Calculated properties

| Compound | Space group | Case | expt. | Functional | Remark | Result |
|---|---|---|---|---|---|---|
| Ir2NiMn3Hf6 | Immm | - | - | r2SCAN | - | formation energy from the elements -0.47 eV atom⁻¹ |
| NaK3Rb2Cs2S4 | Fmm2 | - | - | r2SCAN | - | formation energy from the elements -1.24 eV atom⁻¹ |
| W2ScCuO8 | C2/c | - | - | SevenNet-0+D3(BJ) (machine-learned potential) | - | V/N 11.7 A^3/atom |
| AlGa3Zn2O8 | R-3m | (0001) biaxial strain, ε = -3% | - | r2SCAN | - | total (electronic + ionic) dielectric constant 9.3 |
| MnS (manganese monosulfide) | I-4m2 | - | MnS (F-43m): volume = 21.95 Å³/atom (diffraction) | HSE06 | - | V/N 22.2 A^3/atom |
| Al2NiCo | Cm | cell parameters taken from PtNiAl2 | - | TPSS | - | density of states within about 0.2 eV of the Fermi energy 0.743 states/eV per atom; ⟨vF⟩ 2.774 10⁵ m/s; spin polarisation of the electronic states near the Fermi level -37.86 %; largest atomic spin magnetic moment 0.693 Bohr magnetons |
| InNi2Mg | P4/mmm | - | - | PET-OMat-S (machine-learned potential) | - | wavenumber of the lowest-lying optical phonon at the Brillouin zone centre (negative if imaginary) 94.51 1/cm |
| chalcopyrite silver gallium diselenide | I-42d | - | volume = 24.42 Å³/atom (diffraction) | r2SCAN | - | V/N 24.9 A^3/atom |
| AlAuS2 | P2/c | - | - | HSE06 | - | calculated bandgap 1.32 eV |
| In2Al4P3As3 | P3m1 | +1% biaxial strain in the (0001) plane | - | r2SCAN | - | wavenumber of the lowest-lying optical phonon at the Brillouin zone centre (negative if imaginary) 37.91 1/cm |
| Zr4TeSe7 | P3m1 | - | - | r2SCAN+D3(BJ) | - | highest zone-center phonon frequency of the computed cell 255.6 1/cm; mixing energy relative to ZrTe2 and ZrSe2 in the P-3m1 structure 5.448 meV/atom |
| half-Heusler lithium zinc arsenide | - | - | band gap = 1.51 eV (300 K, optical absorption edge) | GW (G0W0 from PBE) | - | calculated bandgap 1.44 eV |
| KHBr2 | I4/mcm | - | - | SevenNet-0 (machine-learned potential) | - | bulk modulus B0 8 GPa |
| Al5N2As3 | Cm | - | - | PET-OMAD-S (machine-learned potential) | - | bulk modulus B0 98 GPa |
| KNaIn2I3Br | Pm | - | - | SCAN | doubtful: it includes the strain energy of another functional's geometry | mixing energy relative to KNaIn2I4 and KNaIn2Br4 in the P2/m structure 6.360 meV/atom |
| LaNi2B2C (lanthanum nickel borocarbide) | I4/mmm | - | - | HSE06 | - | calculated bandgap 0.00 eV |
| AlIn3P2As2 | P3m1 | ε_[1-100] = -3%, uniaxial | - | RS-DDH+SOC | - | calculated bandgap 0.85 eV |
| WLaBaNaO6 | F-43m | - | - | MACE-MPA-0 (machine-learned potential) | - | wavenumber of the lowest-lying optical phonon at the Brillouin zone centre (negative if imaginary) -129.5 1/cm |
| NbYN2 | P6_3/mmc | (0001) biaxial strain, ε = +3% | - | HSE06 | - | calculated lowest direct bandgap 0.831 eV; strain energy Es 36.07 meV/atom; average in-plane normal stress (+ tensile, − compressive) 15.34 GPa |
| CuSiPS | R3m | - | - | TASK | - | average electron effective mass 0.35 m_e |
| Lu2Si2O7 | C2/m | +3% biaxial strain in the (100) plane | Lu2Si2O7 (C2/m): refractive index = 1.74 (Ce-doped) | r2SCAN | - | wavenumber of the lowest-lying optical phonon at the Brillouin zone centre (negative if imaginary) 92.12 1/cm; average high-frequency dielectric constant 3.082; static refractive index n(0) averaged over directions 1.756 |
| ZrHfN2O | I4mm | under 3 GPa | - | PBEsol | doubtful | 300 K lattice thermal conductivity (LTC) transverse to the c axis 21.81 W/(m·K); c-axis κ_lat at 300 K 9.125 W/(m·K) |
| Pb5Si3 | P-43m | - | - | PBEsol | - | νH 0.336; longitudinal wave velocity of the polycrystalline aggregate 2.914 km s⁻¹; shear sound speed (polycrystalline) 1.448 km s⁻¹; θD^el 151.8 K |
| In4ScN5 | I4/m | - | - | PBEsol | - | formation energy from the elements -0.24 eV atom⁻¹ |